Calculated properties

Q: What does DSH give for ZrSn2O6 in #162?
A: The computed max. energy gap near EF is 6.188 eV and the computed occupied-unoccupied gap is 6.188 eV.

In the lab, undoped YInO3 (P63cm) shows a band gap of 3.8 eV (powder, diffuse reflectance edge).
Q: What does LDA give for a Hg_In center in orthorhombic YInO3 (substituted fraction x = 1/8)?
A: The computed max. energy gap near EF is 1.505 eV and the computed occupied-unoccupied gap is 0.154 eV.

Q: What does TASK give for a neutral O interstitial in Sc4H11F in Cm (32-atom cell)?
A: The computed max. energy gap near EF is 1.072 eV and the computed occupied-unoccupied gap is 1.072 eV.

Task: estimate the HSE06 result for a neutral Rh interstitial in CdRhF6 in R-3 (32-atom cell).
Answer: computed max. energy gap near EF 1.950 eV, computed occupied-unoccupied gap 1.454 eV, total spin moment ms of the cell 1 μB and largest atomic spin magnetic moment 0.700 μB

Q: What does LDA give for Se substituting for N in InAl2NP2 in I-4m2 (1 in 5)?
A: The computed max. energy gap near EF is 0.352 eV and the computed occupied-unoccupied gap is 0.000 eV.

Q: What does PBEsol give for P substituting for S in MgHgZn2S4 in I-42m (1 in 16)?
A: The computed max. energy gap near EF is 1.241 eV and the computed occupied-unoccupied gap is 0.000 eV.

Task: estimate the HSE06 result for Ba3Sr4O7 in Immm.
Answer: computed max. energy gap near EF 3.844 eV and computed occupied-unoccupied gap 3.844 eV

As measured, undoped SiC (4H, P63mc) has a band gap of 3.2 eV (298 K).
Q: What does HSE06 give for a Ni_Si center (site 1 of 2) in 4H-SiC (with 6.25% nickel)?
A: The computed max. energy gap near EF is 1.068 eV and the computed occupied-unoccupied gap is 0.000 eV.